Simulation summary

Compound, Symmetry, Case, Method, Remark, Result, measured
Na₂MnGe₂Se₆, "I4/mcm, tetragonal", -, vdW-DF3-opt2, in its own antiferromagnetic order, net magnetic moment μ 0.00 μ_B/atom, -
fluorite CdF₂, -, -, HSE06, -, length of lattice vector a 5.416 Å, a = 5.393 Å (300 K)
LaPO4, P21/c, -, rVV10, -, rigidity modulus μ of the isotropic aggregate 51.5 GPa; polycrystalline Young's modulus E 134 GPa; isotropic Poisson ratio ν 0.303; elastic stiffness coefficient c11 238 GPa; elastic stiffness coefficient c12 69.7 GPa; elastic stiffness coefficient c13 66.9 GPa, "shear modulus = 58 GPa (polycrystal), Young's modulus = 151 GPa (polycrystal), Poisson's ratio = 0.28 (monazite)"
LiOH, "P4/nmm, tetragonal", -, PBE0, -, length of lattice vector a 3.524 Å; c-axis lattice parameter 4.556 Å, a = 3.56 Å (PbO type)
NaBaP3O9, P212121, -, r2SCAN+D3, -, length of lattice vector a 5.709 Å; lattice constant b 11.028 Å; c-axis lattice parameter 12.240 Å, "a = 5.785, b = 11.055, c = 12.278 Å (diffraction, on the paper's own axes)"
VCl₃, "R3̄, rhombohedral", -, HSE06+D3, -, net magnetic moment μ 0.50 μ_B/atom, -
mullite-type Bi₂Ga₄O₉, -, -, r2SCAN, -, formation enthalpy -1.82 eV atom⁻¹, -
rock salt AgCl, -, -, revPBE, -, length of lattice vector a 5.722 Å, a = 5.556 Å (rock salt)
PbHfO₃, "Pbam, orthorhombic", -, AM05, -, cell volume per atom 14.0 Å³ per atom, "volume = 14.10 Å³/atom (100 K, diffraction)"
Heusler-type Mn₃Si, -, -, MS2, -, spin moment per Mn atom 1.02 μ_B, "ordered moment = 1.72 μB (D0_3, for Mn, 4.2 K, C site)"
Ba2CoWO6, Fm-3m, -, RPBE, -, static dielectric constant 38.4, "Ba(Co0.5W0.5)O3 (alloy, Fm-3m): static permittivity = 19 (ceramic, microwave frequency)"
rock salt LiBr, -, -, HSEsol, -, calculated direct gap Eg^dir 6.23 eV, band gap = 7.6 eV
RbBiGeS₄, "P2₁/c, monoclinic", -, r2SCAN, -, "length of lattice vector a 6.657 Å; lattice constant b 6.913 Å; c-axis lattice parameter 18.087 Å; ∠(a, c) 108.11 deg", -
kieserite-type FeSO₄·H₂O, -, -, HSEsol, -, elastic stiffness coefficient c33 71.4 GPa; elastic stiffness coefficient c44 26.3 GPa; elastic stiffness coefficient c66 31.4 GPa, -
bixbyite In2O3, Ia-3, -, r2SCANh, -, cell volume per atom 13.0 Å³ per atom, volume = 12.94 Å³/atom (diffraction)
rhombohedral BiI₃, -, -, PBE+D3, -, cell volume per atom 42.2 Å³ per atom, volume = 42.23 Å³/atom (diffraction)
Ag₇PbP₃S₁₂, "P2₁/c, monoclinic", on the r2SCAN structure, CAM-B3LYP, -, calculated VBM–CBM gap 5.42 eV, Ag7PbP3S12 (monoclinic): band gap = 2.09 eV
tetragonal spinel LiZnNbO4, P4322, -, revPBE, -, length of lattice vector a 6.187 Å; c-axis lattice parameter 8.544 Å, a = 6.098 Å (tetragonally distorted spinel)
antifluorite Na2Se, Fm-3m, -, revTPSS, -, formation enthalpy -1.13 eV atom⁻¹, "formation enthalpy = -332.2 kJ/mol, or -1.148 eV/atom (powder, 298.15 K, aqueous solution calorimetry)"
FeSi₂, "Cmce, orthorhombic", -, OFR2, -, net magnetic moment μ 0.00 μ_B/atom, -
alunite (KAl₃(SO₄)₂(OH)₆), -, -, "PBEsol, at 300 K with vibrations, on the crystal relaxed again in that", -, cell volume per atom 9.5 Å³ per atom, volume = 9.42 Å³/atom (diffraction)
Fe3Si, Fm-3m, -, PBE, -, elastic stiffness coefficient c33 292 GPa; elastic stiffness coefficient c44 146 GPa; elastic stiffness coefficient c66 146 GPa, "C44 = 135 GPa (single crystal, 293 K, ultrasonic)"
francisite (BiCu₃O₂(SeO₃)₂Cl), -, -, revPBE, "of the electrons alone, at long wavelengths", refractive index (RI) 2.48; birefringence Δn 0.632, -
layered perovskite Sr2RuO4, I4/mmm, -, revPBE+D3, -, net magnetic moment μ 0.00 μ_B/atom, -
cubic VN, -, -, rev-vdW-DF2, -, formation enthalpy -1.17 eV atom⁻¹, formation enthalpy = -217 kJ/mol (cubic)
tetragonal KHF₂, -, -, HSEsol, -, calculated VBM–CBM gap 9.35 eV, -
sanmartinite (ZnWO₄), -, -, r2SCAN+D4, -, cell volume per atom 10.9 Å³ per atom, volume = 11.03 Å³/atom (diffraction)
skutterudite LaRu₄Sb₁₂, -, -, BEEF-vdW, -, cell volume per atom 24.8 Å³ per atom, -
monoclinic SrAl₂O₄, -, -, B3LYP, -, "length of lattice vector a 5.195 Å; lattice constant b 8.907 Å; c-axis lattice parameter 8.538 Å; ∠(a, c) 93.53 deg", "a = 8.447, b = 8.816, c = 5.163 Å (diffraction, on the paper's own axes)"
SiI₄, "Pa3̄, cubic", -, r2SCANh, -, formation enthalpy -0.46 eV atom⁻¹, formation enthalpy = -189.5 kJ/mol (298 K)
hcp Cd, -, -, r2SCAN+D3, -, elastic stiffness coefficient c33 47.9 GPa; elastic stiffness coefficient c44 20.0 GPa; elastic stiffness coefficient c66 43.2 GPa, "C33 = 51.4 GPa (hcp, single crystal), C44 = 18.5 GPa (hexagonal, single crystal, 293 K, isothermal), C66 = 38 GPa (single crystal)"
cubic BaSnO₃, -, on the r2SCAN structure, CAM-B3LYP, -, calculated VBM–CBM gap 5.53 eV, "band gap = 2.99 eV (cubic perovskite, single crystal, 298 K, indirect, melt-grown, undoped, optical absorption)"